InGaS2, sheet, +1% uniaxial strain along a shortest lattice vector, other dimensions held | PBE | ionization potential (IP) 6.28 eV
orthorhombic YHfC4 (yttrium hafnium carbide) [Pmmm] | PBEsol | V/N 10.1 Å3/atom
Zr2CN [P4/mmm], +1.5% uniaxial strain along [001] | r2SCAN | V/N 12.7 Å3/atom
orthorhombic ordered Hf0.25Ti0.75NCl [Cmm2] | LDA | theoretical Eg 0.74 eV
rhombohedral ordered HgSe0.5Te0.5 [R3m], at 3 GPa | MACE-MPA-0 (machine-learned potential) | V/N 31.8 Å3/atom
trigonal AsGa3N4 [P3m1], on the lattice of InGa3N4 | PBE | theoretical Eg 0.25 eV
Mn5Pt3Ni2 [P4/mmm] | PBEsol | E_form -0.13 eV/atom
InBPSb [Pmm2] | PBE (remark: without LO-TO splitting) | highest Γ-point phonon frequency 755 cm^-1
hexagonal WP2 (tungsten phosphide) [P63/mmc] | RPBE | V/N 17.0 Å3/atom; vs expt.: WP2 (Cmc21): volume = 14.64 Å³/atom (diffraction)
hexagonal HfMoN2 (hafnium molybdenum nitride) [P-6m2] | WC | lowest zone-center optical phonon frequency (negative if imaginary) 113.0 cm^-1
tetragonal ordered Sc0.5In0.5N [P4/mmm] | LDA | K0 208 GPa
cubic BaMgHfTiO6 [F-43m] | HSE06 | theoretical direct band gap 2.866 eV
monoclinic GeSi2N4 [P21/m], +0.8% biaxial strain in the (001) plane | PBE | lattice parameter a 7.876 angstrom | unit-cell edge length b 3.018 angstrom | c-axis lattice parameter 7.830 angstrom | density 3.808 g/cm³ | mean nearest-neighbour distance 1.766 angstrom | minimum distance from Ge to its nearest neighbors 1.843 angstrom
tetragonal ordered Sr0.5Ba0.5HfO3 [P4/mmm] | r2SCAN | theoretical Eg 4.32 eV
Mg3ZnO4 [Pm-3m], +2.25% shear strain between [001] and [110] | revPBE+U+D4 | mean electronic dielectric constant ε∞ 3.660 | direction-averaged n(0) 1.913
HfZrSi2O8 [I-4m2] | PBE (remark: doubtful) | electron band mass 2.11 mₑ
Tl2BrI [P4/mmm] | PBEsol | electron band mass 0.31 mₑ
tetragonal GaGeSbS4 [I-4m2] | MACE-MPA-0 (machine-learned potential) | E_form -0.22 eV/atom
AuGaTe2 [P4/mmm], P4/mmm order with 50% unlike pairs | PBEsol (remark: doubtful: it includes the strain energy of another functional's geometry) | E_form -0.15 eV/atom
cubic CuCr2O4 (copper chromium oxide) [Fd-3m] | LDA | net spin moment 0.71 μB per atom; vs expt.: CuCr2O4 (spinel): saturation moment per atom = 0.071 μB
tetragonal intermetallic Mn2AuZn [P4/mmm] | PBE (remark: not the ground state) | V/N 15.4 Å3/atom
TiMoVN3 [Imm2], at 9 GPa | r2SCAN | D(E) averaged from about 0.2 eV below to about 0.2 eV above EF 0.594 states/eV per atom
orthorhombic CaMgAsI [Pmm2] | PBE | lowest zone-center optical phonon frequency (negative if imaginary) 39.32 cm^-1 | mean electronic dielectric constant ε∞ 5.337 | direction-averaged n(0) 2.310
BiSbTe3, sheet, -1.5% biaxial strain in its plane | HSE06@PBE (remark: doubtful: the step to a band edge, which was taken from another method's bands, may not hold here) | theoretical Eg 1.28 eV
orthorhombic CaCo2O4 (calcium cobalt oxide) [Cmcm] | PBEsol | D(E) averaged from about 0.4 eV below to about 0.4 eV above EF 0.741 states/eV per atom | total-energy difference E − E_Pnma 118.4 meV atom⁻¹
SrPbTiSnSe6 [F-43m] | PBE | E_form -0.60 eV/atom
cubic intermetallic MoNi2Al [Fm-3m] | EAM (force field) | V/N 13.8 Å3/atom
cubic TlO4I [F-43m] | PBEsol | electron band mass 1.37 mₑ
monoclinic Ta4WTiC6 (tantalum tungsten titanium carbide) [C2/m] | r2SCAN | D(E) averaged from about 0.4 eV below to about 0.4 eV above EF 0.310 states/eV per atom
hexagonal TiSiC2 [P63mc], -1.5% biaxial strain in the (0001) plane | mBJ | harmonic mean of the directional hole effective masses 0.631 mₑ
orthorhombic SnSi11 (tin silicide) [C222], at 3 GPa | PBEsol | D(E) averaged from about 0.4 eV below to about 0.4 eV above EF 0.359 states/eV per atom
Gd2CuO4 [I4/mmm] | PBE | V/N 13.1 Å3/atom; vs expt.: volume = 12.75 Å³/atom (diffraction)